Pd5B2 (C2/c): theory against experiment

### Resistivity at 300 K
| source | value | notes |
|---|---|---|
| r2SCAN | 19.2 μΩ cm | calculated |
| measured | 26 μΩ cm | 293 K |

### Volume
| source | value | notes |
|---|---|---|
| PBEsol | 12.14 Å³/atom | calculated |
| r2SCAN | 12.42 Å³/atom | calculated |
| measured | 12.29 Å³/atom | diffraction |
| measured | 12.26 Å³/atom | diffraction |

### Formation energy
| source | value | notes |
|---|---|---|
| PBEsol | -0.304 eV/atom | calculated |
| r2SCAN | -0.263 eV/atom | calculated |
| measured | -179.3 kJ/mol, or -0.2655 eV/atom | formation enthalpy, Mn5C2 type |